Simulation summary

crystal & symmetry & system & functional & remark & θ$_{D}$ from elastic constants [K] & observed \\
\hline
In$_{4}$PAs$_{2}$Sb & #25 & - & DFT (PBEsol) & doubtful & 215.1 & - \\
Ga$_{6}$P$_{5}$As & #8 & - & PET-OMAD-S (machine-learned potential) & - & 383.2 & - \\
CuAl3 & P4/mmm & - & MACE-MPA-0 (machine-learned potential) & - & 352.8 & - \\
InPb & R-3m & - & DFT (PBEsol) & - & 85.07 & - \\
GaAlSb$_{2}$ & #8 & - & MACE-MPA-0+D3(BJ) (machine-learned potential) & - & 249.8 & - \\
delta′-NbN & P63/mmc & started as P63/mmc & DFT (PBE) & - & 737.9 & NbN (hexagonal epsilon-NbN, P63/mmc): Debye temperature = 738 K (ceramic, 300 K, from elastic constants, ultrasonic interferometry) \\
marcasite-type RuAs2 & Pnnm & - & r2SCAN+rVV10 & - & 491.8 & - \\
Ga2AlAsSb2 & Imm2 & - & PET-OMat-S (machine-learned potential) & - & 277.7 & - \\